Compound & Space group & System & Method & Atomic volume [Å³ per atom] & experimental value \\
\hline
Al$_{4}$Ga$_{4}$TeSe$_{7}$ & P3m1, trigonal & +2% [11-20] uniaxial strain & PET-MAD-S 1.6+D3(BJ) (machine-learned potential) & 25.5 & - \\
SrAsH & R3m & - & PET-OMat-S (machine-learned potential) & 22.6 & - \\
HfMg$_{2}$O$_{4}$ & C2/m, monoclinic & biaxially strained by -0.75% in the (100) plane & PBEsol & 12.6 & - \\
Pb$_{5}$C$_{2}$Ge$_{2}$Sn & R3m, rhombohedral & - & PET-MAD-S 1.6 (machine-learned potential) & 25.9 & - \\
GaNi$_{2}$Ge & P6$_{3}$/mmc, hexagonal & - & PBEsol & 12.8 & - \\
BiIn & P4/nmm, tetragonal & - & LDA & 28.5 & volume 29.88 Å³/atom (diffraction) \\
PbZnAg$_{2}$Te$_{4}$ & I-4, tetragonal & - & HSE06 & 33.2 & - \\
ZrAgPdAu & Pmmm & - & PBEsol & 17.4 & - \\
GeBi4Te7 & P-3m1 & -2% biaxial strain in the (0001) plane & r²SCAN+rVV10 & 32.8 & - \\
ZnMg$_{4}$O$_{5}$ & I4/mmm, tetragonal & - & PBEsol & 9.4 & - \\
GaY$_{2}$ & I4/mcm, tetragonal & - & MACE-MPA-0 (machine-learned potential) & 26.9 & - \\
BaIrGa2 & R-3m & - & r2SCAN & 23.7 & - \\